DFT results

When rock salt ZrC is calculated with PBE, the bulk modulus is 224 GPa. In the lab, it shows a bulk modulus of 223 GPa (cubic, 293 K, polycrystal average from single-crystal data).

We ran rev-vdW-DF2 on BN (P6_3/mmc) (optimized from the NiAs prototype) and found that its energy relative to the Fmm2 structure is 1763 meV/atom.

We ran EAM (force field) on Fe5Co (P-3m1) and found that its volume is 12 Å³ per atom.

When Hg2Zn5S6Te (R3m) is calculated with PBEsol, the lattice constant a is 3.948 Å, the lattice constant c is 68.62 Å, the density is 5.636 g/cm³, the mean distance to the nearest neighbour is 2.377 Å, the shortest distance from Zn to its first shell of neighbours is 2.285 Å and the longest distance from Zn to its first shell of neighbours is 2.623 Å.

We ran PBE+D3(BJ) on BiSbSeTe2 (Cm) (under biaxial strain of +2% in the (001) plane) and found that its energy relative to the unstrained cell is 4.041 meV/atom and its mean in-plane stress, positive in tension is 1.020 GPa.

When ZnGeAs2 (R3m) is calculated with PBE, the volume is 24 Å³ per atom. Experiment gives ZnGeAs2 (I-42d) a volume of 22.40 Å³/atom (diffraction).

When hexagonal-diamond Ge (P6_3/mmc) (initial structure: lonsdaleite) is calculated with Tersoff (force field), the volume is 23 Å³ per atom. In the lab, Ge (Fd-3m) shows a volume of 22.63 Å³/atom (diffraction).

We ran PBEsol on a free-standing 2D crystal of VHf2S6 and found that its work function is 6.0 eV.

When GeSi3 (R3m) (-1.2% uniaxial strain along [0001]) is calculated with PBEsol, the volume is 20 Å³ per atom.

When Cs2LiGaCl6 (Fm-3m) is calculated with PBEsol, the energy of formation is -1.7 eV per atom.

When 2H-SnS2 (P-3m1) (-1% uniaxial strain along [1-100]) is calculated with PBE+D3(BJ), the energy relative to the unstrained cell is 0.830 meV/atom and the uniaxial stress, positive in tension is -1.154 GPa.

When SnMoS2Se2 (P3m1) is calculated with LDA (remark: doubtful: it includes the strain energy of another functional's geometry), the energy of formation is -0.4 eV per atom.